- tetragonal PtPdNi2 (P4mm): WC magnetic moment 0.5 μB per atom
- trigonal Fe2OS (P3m1): GGA-PBEsol (remark: not the ground state; doubtful) magnetic moment 0.2 μB per atom
- bcc Fe, +3% isotropic strain within the (001) plane: r²SCAN magnetic moment 2.6 μB per atom; vs observed: unstrained Fe (Im-3m): saturation moment per atom = 2.22 μB (ground state)
- hexagonal TiZn2 (P63/mmc), -0.5% axial strain in the [11-20] direction: GGA-PBE magnetic moment 0.4 μB per atom
- cubic ErNi4Au (F-43m): r²SCAN magnetic moment 0.7 μB per atom
- trigonal EuMg2Bi2 (P-3m1), +1.6% isotropic strain within the (0001) plane: GGA-PBEsol magnetic moment 1.4 μB per atom; vs observed: unstrained EuMg2Bi2 (trigonal CaAl2Si2-type, P-3m1): saturation moment per atom = 1.36 μB (single crystal, 2 K, SQUID magnetometry)
- hexagonal Sr2V3Ir (P63/mmc): GGA-PBE magnetic moment 0.0 μB per atom
- hexagonal Ti3Co3GeSi2 (P-62m), +2% strain along [1-100], no Poisson relaxation: GGA-PBE magnetic moment 0.0 μB per atom
- tetragonal Sr2SnRuO6 (I4/m): r²SCAN magnetic moment 0.2 μB per atom
- orthorhombic Sr6V3MnO14 (Amm2): r²SCAN magnetic moment 0.2 μB per atom
- Co3Sn2S2 (R-3m), +3% biaxial strain in the (10-10) plane: GGA-PBE magnetic moment 0.1 μB per atom; vs observed: unstrained Co3Sn2S2 (R-3m): saturation moment per atom = 0.1286 μB (single crystal, 2 K, SQUID magnetometry)
- tetragonal ordered Sr0.5Ca0.5RuO3 (P4/mmm), 12 GPa: r²SCAN (remark: doubtful) magnetic moment 0.4 μB per atom